r²SCAN+rVV10 run on tetragonal GaAlSb2 [P-4m2] finished: calculated largest energy gap near the Fermi level = 0.775 eV, calculated HOMO-LUMO gap = 0.775 eV
PBE run on rhombohedral SnSi5C6 [R3], neutral vacancy on the C sublattice (site 3 of 4), 24-atom cell finished: calculated largest energy gap near the Fermi level = 1.377 eV, calculated HOMO-LUMO gap = 0.000 eV
B3LYP run on orthorhombic PbSnO3 [Cmcm], neutral vacancy on the O sublattice (site 2 of 2), 30-atom cell finished: calculated largest energy gap near the Fermi level = 2.398 eV, calculated HOMO-LUMO gap = 2.398 eV; vs measured: undoped PbSnO3 (Fd-3m): band gap 2.8 eV (powder, UV-vis diffuse reflectance)
r2SCAN run on monoclinic Na2TaNbO6 [C2] finished: calculated largest energy gap near the Fermi level = 4.347 eV, calculated HOMO-LUMO gap = 4.347 eV
HSE06 run on monoclinic Al7P3As4 [C2], Ge on the Al site (site 2 of 4), 1 in 14 finished: calculated largest energy gap near the Fermi level = 1.732 eV, calculated HOMO-LUMO gap = 0.000 eV
MS2 run on rhombohedral Ga3AlS6 [R3] finished: calculated largest energy gap near the Fermi level = 1.559 eV, calculated HOMO-LUMO gap = 1.559 eV
HSE06 run on MgTaNbO6 [P-421m], neutral Mg-on-Ta antisite, 36-atom cell finished: calculated largest energy gap near the Fermi level = 3.086 eV, calculated HOMO-LUMO gap = 0.329 eV, maximum local spin moment = 0.638 Bohr magnetons
r2SCAN run on trigonal Cd4S3Se [P3m1] finished: calculated largest energy gap near the Fermi level = 1.257 eV, calculated HOMO-LUMO gap = 1.257 eV
HSE06+D3(BJ) run on rhombohedral InScZnO4 [R3m] finished: calculated largest energy gap near the Fermi level = 3.494 eV, calculated HOMO-LUMO gap = 3.494 eV
HSE06@PBE run on trigonal SiGe [P3m1], neutral Ge on the Si site (next to 1 Ge and 3 Si), 24-atom cell finished: calculated largest energy gap near the Fermi level = 1.032 eV, calculated HOMO-LUMO gap = 1.032 eV; vs measured: Si0.5Ge0.5 (alloy, amorphous): optical gap 1.45 eV (film, hydrogenated a-Si,Ge:H, about 50 at.% Ge, glow discharge, Tauc plot)
HSE06 run on BiSbSeTe2 [Cm] finished: calculated largest energy gap near the Fermi level = 0.421 eV, calculated HOMO-LUMO gap = 0.421 eV
HSE06 run on rhombohedral InScO3 [R3c], Pb on the In site, 1 in 8 (remark: doubtful) finished: calculated largest energy gap near the Fermi level = 1.563 eV
HSE06+D3(BJ) run on hexagonal InTe [P-6m2] finished: calculated largest energy gap near the Fermi level = 0.780 eV, calculated HOMO-LUMO gap = 0.780 eV; vs measured: InTe (tetragonal TlSe-type, I4/mcm): band gap 0.4 eV (77 K, scanning tunnelling spectroscopy)
HSE06 run on double perovskite Ba2ScNbO6, La on the Sc site, 1 in 4 finished: calculated largest energy gap near the Fermi level = 4.148 eV, calculated HOMO-LUMO gap = 4.148 eV
r2SCAN run on ZrSi2N4 [Pm], neutral N vacancy (site 8 of 8), 28-atom cell (remark: doubtful) finished: calculated largest energy gap near the Fermi level = 0.758 eV
optB88-vdW run on hexagonal WMoSe4 [P-6m2] finished: calculated largest energy gap near the Fermi level = 0.933 eV, calculated HOMO-LUMO gap = 0.933 eV; vs measured: Mo0.5W0.5Se2 (monolayer, P63/mmc): optical gap 1.57 eV (monolayer, 300 K, photoluminescence)
HSE03 run on H4FeO2Cl2 [C2/m], neutral Cl vacancy, 36-atom cell (remark: doubtful) finished: calculated largest energy gap near the Fermi level = 1.486 eV
PBE run on monoclinic In3Al3As5Sb [Cm], neutral vacancy on the As sublattice (next to 2 Al and 2 In), 36-atom cell finished: calculated largest energy gap near the Fermi level = 0.440 eV, calculated HOMO-LUMO gap = 0.000 eV
PBE run on SnSi4C5 [Cm], N substituting for C (site 5 of 5), 1 in 15 finished: calculated largest energy gap near the Fermi level = 1.026 eV, calculated HOMO-LUMO gap = 0.000 eV
HSE06 run on calcite-type FeBO3, neutral B on the Fe site, 40-atom cell finished: calculated largest energy gap near the Fermi level = 3.611 eV, calculated HOMO-LUMO gap = 3.611 eV, cell spin magnetic moment = 5 Bohr magnetons, maximum local spin moment = 4.076 Bohr magnetons
PBE run on tetragonal InGa2AlP4 [P-4m2] finished: calculated largest energy gap near the Fermi level = 1.238 eV, calculated HOMO-LUMO gap = 1.238 eV
PBEsol run on monoclinic Y2TaNbO8 [C2], N on the O site (site 2 of 4), 12.5% N finished: calculated largest energy gap near the Fermi level = 2.505 eV, calculated HOMO-LUMO gap = 0.358 eV
PBE run on β-SiC, B on the Si site, 1 in 16 finished: calculated largest energy gap near the Fermi level = 1.334 eV, calculated HOMO-LUMO gap = 0.000 eV; vs measured: undoped SiC (3C, F-43m): band gap 2.4 eV (300 K)
HSE06 run on monoclinic TiSi2O6 [C2], F on the O site (site 3 of 3), 1 in 24 finished: calculated largest energy gap near the Fermi level = 3.100 eV, calculated HOMO-LUMO gap = 2.647 eV, cell spin magnetic moment = 1 Bohr magnetons, maximum local spin moment = 0.587 Bohr magnetons